Simulation summary

| formula | space group | system | functional | remark | theoretical lowest direct band-gap energy E_dir [eV] | measured |
|---|---|---|---|---|---|---|
| HfS₈Zr₃ | #21 | - | PBEsol | - | 0.343 | - |
| Bi₃Ge₄ScTe₁₀ | #6 | biaxially strained by +0.75% in the (001) plane | r²SCANh | doubtful: the step to a band edge, which was taken from another method's bands, may not hold here | 1.100 | - |
| Ge₂O₆Ti | #5 | (001) in-plane biaxial strain of +2.25%, no out-of-plane cell relaxation | WC | - | 3.940 | - |
| Mg₂STe | #156 | - | AM05 | - | 1.514 | - |
| GeS₇Sb₃Sc | #156 | uniaxially strained by -2% along [0001] | HSE06 | - | 0.934 | - |
| In2SeS | R3m | - | r²SCAN+D3(BJ) | - | 0.870 | - |
| PbF2 | Fm-3m | - | HSE06@PBE | - | 5.795 | band gap 5.0 eV (cubic) |
| magnesium thioaluminate | #227 | (001) in-plane biaxial strain of +1%, no out-of-plane cell relaxation | PBE | - | 2.639 | unstrained MgAl2S4 (Pnma): band gap 4.14 eV (single crystal, 300 K, optical energy gap) |
| O₅TiW | #26 | - | PW91 | - | 2.388 | - |
| Pb₂SeTe | #156 | - | PBEsol | - | 0.845 | PbSe0.5Te0.5 (alloy, Fm-3m): band gap 0.3 eV (300 K, optical gap) |
| Ba₂Sb₂Zn | #72 | biaxially strained by +0.5% in the (001) plane | mBJ | - | 0.983 | - |
| SnPt3S2Se6 | - | sheet, +1.6% uniaxial strain along a shortest lattice vector | GFN1-xTB (tight binding) | - | 1.353 | - |
| InN₄Sc₃ | #65 | biaxially strained by +2.4% in the (001) plane | GW (G0W0@PBEsol) | - | 1.682 | - |
| GaIn₂O₆Sc | #187 | at 2 GPa | HSEsol | - | 3.353 | - |
| CdHgTe₅Zn₃ | #8 | uniaxially strained by +1% along [001] | PBEsol | - | 0.529 | - |
| magnesium antimonide | #224 | - | TPSS | - | 0.646 | - |
| HfPtSe₄ | #164 | biaxially strained by -0.75% in the (0001) plane | LAK | - | 1.278 | - |
| AlIn₃N₄ | #7 | - | PBE | - | 0.471 | - |
| PSbSnZn | #24 | - | r2SCAN | doubtful: the gap is so narrow that the bands may be crossed or inverted | 0.141 | - |
| zinc-blende aluminum nitride | - | - | HSE06 | - | 5.733 | AlN (F-43m): smallest direct gap 5.93 eV (film, spectroscopic ellipsometry) |
| InAlGa2N3P | Pm | -3% biaxial strain in the (001) plane, other dimensions held | HSEsol | - | 0.610 | - |
| SiGe | P-6m2 | - | HSE06@PBE | - | 1.310 | - |
| NbO₁₀TaV₂ | #6 | biaxially strained by +1.2% in the (100) plane | PBEsol | - | 1.769 | - |
| InO₃Sc | #155 | - | LAK | - | 4.026 | - |
| C₄Si₃Sn | #215 | uniaxially strained by +1% along [111] | GW (G0W0@PBE) | - | 2.418 | - |
| GaIn₃O₆ | #146 | biaxially strained by +1.5% in the (0001) plane | HSE06@PBE | - | 2.914 | - |
| cubic GeTe | Fm-3m | - | SCAN | doubtful: the gap is so narrow that the bands may be crossed or inverted | 0.095 | - |
| H₄NaRb₃ | #47 | uniaxially strained by -1% along [010] | HSE06@PBE | - | 3.341 | - |
| chalcopyrite silver aluminum diselenide | - | (100) in-plane biaxial strain of -4.5%, no out-of-plane cell relaxation | PBE0@PBE | - | 3.085 | unstrained AgAlSe2 (I-42d): band gap 2.55 eV |
| AlGa₂N₃ | #187 | - | PBE+D3(BJ) | - | 1.799 | AlGa2N3 (alloy, P63mc): band gap 4.09 eV (film, photoluminescence peak) |
| Al₂AsGaSb₂ | #156 | (112̄0) in-plane biaxial strain of +2%, no out-of-plane cell relaxation | LAK | - | 0.434 | - |
| O₆Pb₂TiZr | #123 | - | r2SCAN | - | 2.032 | - |